Calculated properties

formula; symmetry; case; method; remark; result; experimental value
Rb₂PbSnCl₆; P4/mmm; -; DFT-PBE; -; volume 36.1 Å³ per atom; -
Cr3Si; Pm-3n; -; DFT-r2SCAN; -; volume 11.2 Å³ per atom; volume = 11.81 Å³/atom (diffraction)
AgGaSeTe; Cc; (001)-plane biaxial strain: +2.4%; GLLB-SC; -; hole effective mass m_h* harmonically averaged over directions 0.164 m0; -
Ga₄PAs₂Sb; R3m; -; SevenNet-l3i5 (machine-learned potential); -; elastic modulus C44 26.44 GPa; -
zinc-blende gallium arsenide; F-43m; -; MACE-MPA-0+D3(BJ) (machine-learned potential); -; "Hill-averaged shear modulus G_H 36.71 GPa; modulus of elasticity (Hill average) 94.49 GPa; elastic modulus C11 105.8 GPa; elastic modulus C12 57.88 GPa; elastic modulus C44 48.88 GPa; Poisson's ratio (Hill) 0.287"; shear modulus = 46.6 GPa, Young's modulus = 124 GPa, C11 = 118.8 GPa (zinc blende), C12 = 53.8 GPa (zinc blende, 300 K), C44 = 59 GPa (zincblende), Poisson's ratio = 0.24
rock-salt TiN; Fm-3m; -; DFT-PBE; -; heat of formation -1.81 eV per atom; formation enthalpy = -337.6 kJ/mol, or -1.749 eV/atom (osbornite, 298 K)
Na₂Au₂PbGe; Cm; -; DFT-PBE; -; density of states N(E) averaged over approximately E_F ± 0.2 eV 0.281 states/eV per atom; -
collapsed tetragonal CaFe2As2; I4/mmm; -1.6% biaxial strain in the (110) plane; PET-OMat-S (machine-learned potential); without LO-TO splitting; highest-frequency Γ mode without LO–TO splitting 321 cm⁻¹; -